{"formula": "Cd3HgSe2Te2", "sg": "Amm2", "xc": "r2SCAN", "volume [Å3/atom]": 32.1}
{"formula": "Y4InGaN2", "sg": "P-6m2", "xc": "r2SCAN", "volume [Å3/atom]": 20.5}
{"formula": "CoCu4Sn7", "sg": "Cmm2", "xc": "PBEsol", "volume [Å3/atom]": 19.0}
{"formula": "KCN", "sg": "R3m", "xc": "PBEsol", "volume [Å3/atom]": 18.7}
{"formula": "MgVIr4Ga2", "sg": "P4/mmm", "xc": "LDA", "volume [Å3/atom]": 13.5}
{"formula": "Zr4HfCrN6", "sg": "C2/m", "xc": "HSE06", "volume [Å3/atom]": 12.8}
{"formula": "K2NiF4-type Ca2GeO4", "sg": "I4/mmm", "case": "+1.5% biaxial strain in the (001) plane", "xc": "revTPSS", "volume [Å3/atom]": 12.1, "observed": "unstrained Ca2GeO4 (Pnma): volume 14.46 Å³/atom (295 K, diffraction)"}
{"formula": "Cd4SnS5", "sg": "R-3m", "xc": "PBEsol", "volume [Å3/atom]": 20.5}
{"formula": "YInRu2O7", "sg": "Imma", "xc": "PBEsol", "remark": "not the ground state; doubtful", "volume [Å3/atom]": 11.4}
{"formula": "Ag9Cu", "sg": "C2/m", "case": "at 16 GPa", "xc": "GFN1-xTB (tight binding)", "volume [Å3/atom]": 16.6}
{"formula": "Ba8Cu3Au3Zn2", "sg": "Fmm2", "case": "Fmm2 order with 100% unlike pairs", "xc": "PBEsol", "volume [Å3/atom]": 32.0}
{"formula": "CaO", "case": "-1.2% uniaxial strain along [110]", "xc": "PBEsol", "volume [Å3/atom]": 13.5, "observed": "unstrained CaO (Fm-3m): volume 13.94 Å³/atom (298 K, diffraction)"}
{"formula": "Cs2PdMgBr6", "sg": "I4/mmm", "xc": "PBEsol", "volume [Å3/atom]": 31.4}
{"formula": "Nb3VO8", "sg": "Pmmm", "case": "-0.8% uniaxial strain along [100]", "xc": "r2SCAN", "volume [Å3/atom]": 11.5}
{"formula": "cubic perovskite SrSiO3", "xc": "HSE06", "volume [Å3/atom]": 9.7, "observed": "SrSiO3 (C2/c): volume 14.87 Å³/atom (293 K, diffraction)"}
{"formula": "Ti4NbMo3Fe4", "sg": "P2/m", "case": "at 16 GPa", "xc": "PBEsol", "volume [Å3/atom]": 13.4}
{"formula": "W2Si3Ge", "sg": "Amm2", "xc": "r2SCAN", "volume [Å3/atom]": 14.1}
{"formula": "POF", "sg": "P2_1", "case": "+1.2% uniaxial strain along [001]", "xc": "LDA", "volume [Å3/atom]": 14.4}
{"formula": "Mg2SnS4", "sg": "Fd-3m", "xc": "r2SCAN", "volume [Å3/atom]": 21.1}
{"formula": "TlGaSSe", "sg": "P6_3mc", "case": "+1.2% uniaxial strain along [11-20]", "xc": "HSE06+D3", "volume [Å3/atom]": 26.3}
{"formula": "Pt7Ag", "sg": "Fm-3m", "xc": "PET-OMat-S (machine-learned potential)", "volume [Å3/atom]": 15.7}
{"formula": "ZrMo2Se8", "sg": "P-3m1", "xc": "r2SCAN+D3(BJ)", "volume [Å3/atom]": 28.5}
{"formula": "Hf2WS2Se4", "sg": "P3m1", "case": "+1.2% uniaxial strain along [1-100]", "xc": "rev-vdW-DF2", "volume [Å3/atom]": 23.1}
{"formula": "Sn4TeS7", "sg": "P3m1", "case": "+3% biaxial strain in the (0001) plane", "xc": "LDA", "volume [Å3/atom]": 23.2}
{"formula": "Ta3HfO8", "sg": "I4/mmm", "xc": "PBEsol", "volume [Å3/atom]": 10.3}
{"formula": "LiNbIrAl", "sg": "P-42m", "xc": "HSE06", "volume [Å3/atom]": 14.6}
{"formula": "Te2Se", "sg": "P63mc", "xc": "r2SCAN+rVV10", "volume [Å3/atom]": 30.5}
{"formula": "L12 ScIr3", "sg": "Pm-3m", "xc": "TM", "volume [Å3/atom]": 14.9}
{"formula": "MnAg5Al", "sg": "P4/mmm", "xc": "HSE06", "volume [Å3/atom]": 18.4}
{"formula": "LuZnPO", "sg": "R-3m", "case": "+1.2% uniaxial strain along [0001]", "xc": "MACE-MPA-0 (machine-learned potential)", "volume [Å3/atom]": 16.1}
{"formula": "Ti6Al2O", "sg": "Fm-3m", "xc": "MS-B86bl", "volume [Å3/atom]": 15.2}
{"formula": "PdCu3Au", "sg": "Cm", "case": "at 12 GPa", "xc": "EAM (force field)", "volume [Å3/atom]": 12.4}